First-principles data

Compound & Symmetry & System & Functional & Result & lab value \\
\hline
SbPO4 & P21/m & - & SevenNet-0+D3(BJ) (machine-learned potential) & energy of formation -1.97 eV/atom & - \\
MgCuAs & P4/nmm, tetragonal & neutral interstitial As (As(i)), vs. pure elements, 24 atoms/cell & MACE-MPA-0 (machine-learned potential) & defect formation energy 3.09 eV & - \\
monoclinic zirconia & P2_1/c, monoclinic & - & PBE & volume 12.0 Å³/atom & volume = 11.73 Å³/atom (298 K, diffraction) \\
Pb3S2Se & Immm & neutral S vacancy, 30-atom cell, from the pure elements & PET-MAD-S 1.6 (machine-learned potential) & defect formation energy 2.88 eV & - \\